Formula & Symmetry & Method & Volume [Å³ per atom] & experimental value \\
\hline
antifluorite Li2Te & Fm-3m & PET-MAD (a learned potential that was trained on r2SCAN), at its own relaxed structure and not DFT's & 22.8 & volume 22.93 Å³/atom (diffraction) \\
Eu$_{2}$ZnGe$_{2}$OS$_{6}$ & P$\bar{4}$2$_{1}$m, No. 113 & PBEsol & 21.6 & - \\
CsGdHgSe$_{3}$ & Cmcm, No. 63 & r2SCAN+D4 & 31.8 & volume 31.44 Å³/atom (153 K, diffraction) \\
Co2B & I4/mcm & r2SCAN & 8.6 & volume 8.85 Å³/atom (diffraction) \\
orthorhombic strontium hydride & - & BLYP & 15.5 & volume 14.93 Å³/atom (293 K, diffraction) \\
β-cadmium diphosphide & P4$_{3}$2$_{1}$2, No. 96 & PBE0 & 23.4 & volume 23.04 Å³/atom (diffraction) \\
CoS$_{2}$ (cobalt disulfide) & Pa$\bar{3}$, No. 205 & rev-vdW-DF2 & 13.7 & volume 14.16 Å³/atom (295 K, diffraction) \\
AlTi4N3 & P63/mmc & revTPSS & 11.2 & volume 11.33 Å³/atom (diffraction) \\
GdAgGe & P$\bar{6}$2m, No. 189 & optB88-vdW & 21.3 & volume 20.92 Å³/atom (diffraction) \\
Bi$_{2}$WO$_{6}$ (bismuth tungstate) & Pca2$_{1}$, No. 29 & vdW-DF2 & 15.4 & volume 13.55 Å³/atom (diffraction) \\
CsPbI2Br & Pnma & r2SCAN+rVV10 & 44.4 & CsPbI2Br (P21/m): volume 48.16 Å³/atom (295 K, diffraction) \\
Pb$_{3}$Bi(PO$_{4}$)$_{3}$ & Cc, No. 9 & PBE & 15.6 & - \\
La$_{3}$CuGeSe$_{7}$ & P6$_{3}$, No. 173 & HSE06 & 25.8 & volume 25.46 Å³/atom (diffraction) \\
Na$_{2}$CdGe$_{2}$Se$_{6}$ & Cc, No. 9 & r2SCAN & 28.0 & volume 27.11 Å³/atom (296 K, diffraction) \\
PbFCl-type barium fluorochloride & - & AM05 & 23.1 & volume 23.25 Å³/atom (diffraction) \\
Hg2SO4 & P2/c & BLYP & 19.6 & volume 16.61 Å³/atom (diffraction) \\